First-principles data

Formula & Symmetry & Case & observed & Method & Remark & Atomic volume [A^3/atom] \\
\hline
RuB & P6$_{3}$/mmc & - & - & PET-OMat-S (machine-learned potential) & - & 10.3 \\
Ir$_{4}$Ni & R$\bar{3}$m & -3% (0001) biaxial strain & - & r²SCAN+rVV10 & - & 12.9 \\
Lu$_{2}$PdAg & P4/mmm & - & - & rev-vdW-DF2 & - & 21.0 \\
WRu$_{2}$Zn & Fm$\bar{3}$m & - & - & r²SCAN-L & - & 14.3 \\
CdHe2TiF6 & Fm-3m & - & - & LDA & - & 12.9 \\
SnTeS$_{4}$ & P2/m & - & - & BEEF-vdW & - & 26.5 \\
SiGe$_{3}$N$_{4}$O$_{2}$ & P1 & - & - & MS1 & - & 13.3 \\
NbSe$_{2}$ & R$\bar{3}$m & - & NbSe2 (P-6m2): volume 22.24 Å³/atom (diffraction) & optB88-vdW & - & 23.4 \\
Ca$_{2}$Pb$_{3}$O$_{8}$ & C2/m & at a pressure of 15 GPa & - & r2SCAN & - & 13.6 \\
TiRhAs & F$\bar{4}$3m & - & TiRhAs (Pnma): volume 14.88 Å³/atom (diffraction) & PBEsol & - & 16.5 \\
Mg$_{2}$Pb$_{3}$S$_{4}$Se & R3m & - & - & r²SCAN+SOC & - & 30.0 \\
hcp Fe & P63/mmc & -0.75% biaxial strain in the (11-20) plane & unstrained Fe (Im-3m): volume 11.76 Å³/atom (298 K, diffraction) & r²SCAN-L & - & 9.9 \\
InAuSb2 & Cmmm & - & - & PET-OMAD-S (machine-learned potential) & - & 25.7 \\
Ca$_{2}$Cu$_{2}$SiGe & P$\bar{6}$m2 & - & - & HSE06 & doubtful: it relaxed to a cell whose proportions differ from the given one's by over 8% & 21.0 \\
SrPdH$_{4}$ & Immm & - & - & r2SCAN & - & 12.3 \\
YbPdLi$_{4}$ & F$\bar{4}$3m & - & - & r²SCAN+SOC & - & 17.8 \\
Y$_{2}$Ru$_{2}$GeSi & P4mm & at a pressure of 4 GPa & - & r2SCAN & - & 18.9 \\
RaAl$_{2}$H$_{6}$ & R3m & - & - & PBEsol & - & 16.6 \\
CdPb$_{3}$Sn$_{2}$S$_{6}$ & Pm & - & - & SOGGA & - & 23.8 \\
Ge4RuP4 & P1 & - & - & vdW-DF3-opt2 & - & 18.2 \\
Cs2AuH & R-3m & - & - & MS1 & - & 42.2 \\
NaLiZrF$_{6}$ & P312 & - & - & PBEsol & - & 13.5 \\
SiO2 & P6322 & - & SiO2 (P3121): volume 12.62 Å³/atom (diffraction) & HSE06 & - & 15.9 \\
CaAg$_{2}$GeS$_{4}$ & I222 & uniaxial [100] strain of -0.75% & - & AM05 & - & 21.4 \\